DFT results

| compound | space group | system | functional | remark | result | experiment |
|---|---|---|---|---|---|---|
| C1 Mo1 N1 Ta1 | P-6m2, No. 187 | (11-20) facet, slab thickness = 9.0 Å | PBE | - | density of states N(E) averaged over approximately EF ± 0.2 eV 0.513 states/eV per atom | - |
| Hf1 Mo1 N2 | P-6m2, No. 187 | - | PBEsol | - | minimum optical phonon frequency ω_min at the Γ point (imaginary modes negative) 92.97 cm-1 | - |
| ordered Zr0.75Ti0.25O2 | I-42m, No. 121 | neutral O vacancy (V_O) (4-fold site), 24 atoms per supercell | PBEsol | - | displacement d_max of the most displaced host atom 0.235 angstrom | - |
| hessite (Ag2Te) | - | (010) facet, slab thickness = 4.4 Å | PBEsol | - | calculated energy band gap 0.26 eV | bulk Ag2Te (α, monoclinic, P21/c): band gap 0.1 eV |
| Pd2 Si1 | P-62m, No. 189 | - | SevenNet-0 (machine-learned potential) | doubtful: it relaxed to a cell whose proportions differ from the given one's by over 8% | formation energy -0.68 eV per atom | formation enthalpy -240 kJ/mol (298 K) |
| half-Heusler TaFeSb | - | - | PBEsol | - | cell volume per atom 17.0 A^3/atom | - |
| NbAs | I41md | W substituting for Nb, 1 in 18 | PBE | - | calculated energy separation between the highest filled and lowest empty states 0.000 eV | - |
| La2 O6 Sc1 Y1 | Cm, No. 8 | - | r²SCAN | - | electron effective mass m* 1.82 mₑ | - |
| Al2 Au2 Eu1 K1 | Cm, No. 8 | (010) facet, slab thickness = 4.9 Å | PBE | - | work function Φ 2.35 eV | - |
| ordered Sn0.5Ge0.25Si0.25O2 | Cmm2, No. 35 | Bi replacing Sn (Bi_Sn) (site 2 of 2), 1 in every 4 substituted | PBE | - | unit-cell edge length a 6.507 angstrom; lattice parameter b 6.596 angstrom; unit-cell edge length c 6.166 angstrom; average distance from the impurity site to the 6 nearest atoms 2.191 angstrom; lattice volume change on a per-atom basis 3.409 % | - |
| 1T-PtSe2 | P-3m1, No. 164 | two-dimensional structure, thickness of 2 layers | PBEsol | - | calculated direct gap Eg,dir 0.754 eV | - |
| Ge1 Ni1 Pd1 Si1 | P21, No. 4 | (001) facet, slab thickness = 16.7 Å | LDA | - | work function Φ 4.75 eV | - |
| Ge2 Ir1 Ni7 Si6 | Pm, No. 6 | - | LDA | - | density of states N(E) averaged over approximately EF ± 0.4 eV 0.299 states/eV per atom | - |
| Mg | R-3m, No. 166 | (0001) facet, slab thickness = 13.0 Å | LDA | doubtful | density of states N(E) averaged over approximately EF ± 0.2 eV 0.436 states/eV per atom | - |
| O8 Pb6 Si1 | P63mc, No. 186 | neutral Si self-interstitial (Si_i), 30 atoms per supercell | optB88-vdW | - | calculated largest eigenvalue gap in the neighborhood of the Fermi level 0.763 eV; calculated energy separation between the highest filled and lowest empty states 0.476 eV | - |
| Br3 Mg2 P1 Sn1 | P4/mmm, No. 123 | - | LDA | - | calculated energy band gap 0.00 eV | - |
| Al4 Mo1 Ti1 | C2/m, No. 12 | - | r²SCAN | - | cell volume per atom 15.3 A^3/atom | - |
| berndtite (SnS2) | P-3m1, No. 164 | two-dimensional structure, 1 layer thick | r²SCAN+D3(BJ) | - | EA 5.16 eV | SnS2 (P-3m1): electron affinity 4.16 eV (single crystal, 300 K, slight surface contamination, possible band bending, XPS and IPES) |
| Nb1 O4 Ti1 | Imm2, No. 44 | (100) facet, slab thickness = 7.8 Å | LDA | doubtful: the average over energy may be far from the value at the Fermi level itself, and can even change the other way | density of states N(E) averaged over approximately EF ± 0.2 eV 0.577 states/eV per atom | - |
| ordered Mg0.5Zn0.5O | R-3m, No. 166 | - | PBE | doubtful: it includes the strain energy of another functional's geometry | formation energy -2.00 eV per atom | - |
| C2 Si1 Ti1 | P3m1, No. 156 | Nb replacing Ti (Nb_Ti) (site 2 of 3), 1 in every 12 substituted | PBE | doubtful: the moment doesn't fit the electron count, so bands are partly filled on this k-mesh | total spin magnetic moment of the cell 0.862 μB; largest on-site spin moment 0.053 μB | - |
| WMoSe4 | C2/m | - | HSE06 | - | calculated energy band gap 1.26 eV | Mo0.5W0.5Se2 (monolayer, P63/mmc): optical gap 1.57 eV (monolayer, 300 K, photoluminescence) |
| Li2SiO3 | Cmc21 | - | PBEsol | - | cell volume per atom 9.8 A^3/atom | volume 9.84 Å³/atom (diffraction) |
| Ge2 Si1 | P3m1, No. 156 | neutral Si-on-Ge antisite (Si_Ge) (next to 3 Ge and 1 Si), 24-atom supercell under +4.5% (0001) biaxial strain ({111} of the parent cubic lattice) | PBEsol | - | average outward displacement of the defect's nearest neighbors -0.036 angstrom; displacement d_max of the most displaced host atom 0.040 angstrom | - |
| ordered GeS0.5Se0.5 | Pmc21, No. 26 | two-dimensional structure, thickness of 3 layers | LDA | doubtful | ionization energy 4.69 eV | GeS0.5Se0.5 (alloy, Pnma): ionisation energy 5.6 eV (XPS) |
| C1 Ge5 Si2 | P3m1, No. 156 | (11-20) facet, slab thickness = 7.5 Å | LDA | - | EA 4.63 eV | - |
| C1 Nb1 | I4/mmm, No. 139 | neutral Nb vacancy (V_Nb), biaxially strained by -0.8% in the (001) plane, supercell of 32 atoms, niobium-rich | MACE-MPA-0 (machine-learned potential) | - | formation enthalpy 4.36 eV | - |
| O2 Ti1 | - | film with its surfaces parallel to the (101) planes, approximately 10 Å thick, with Se on the outermost O sites | PBEsol | - | average nearest-neighbor distance ⟨dNN⟩ 1.934 angstrom; thickness between the outermost atoms 10.50 angstrom; distance from a substituted site to the nearest host atom in the film 2.399 angstrom | - |
| Fe1 P1 Te3 | - | neutral P-on-Te antisite (P_Te) in a sheet, 30 atoms per supercell | rVV10 | - | work function Φ 4.63 eV | - |
| trigonal Mg3Sb2 | - | neutral Mg vacancy (V_Mg) (7-fold site), supercell of 30 atoms, under magnesium-rich conditions | SevenNet-0 (machine-learned potential) | - | formation enthalpy 0.80 eV | - |
| Ge1 Sb2 Se1 Te3 | R3m, No. 160 | two-dimensional structure, 1 layer thick | HSE06@PBE | - | calculated energy band gap 1.10 eV | - |
| Cu1 Ni1 | C2/m, No. 12 | (100) facet, slab thickness = 4.0 Å | revPBE | - | work function Φ 4.86 eV | - |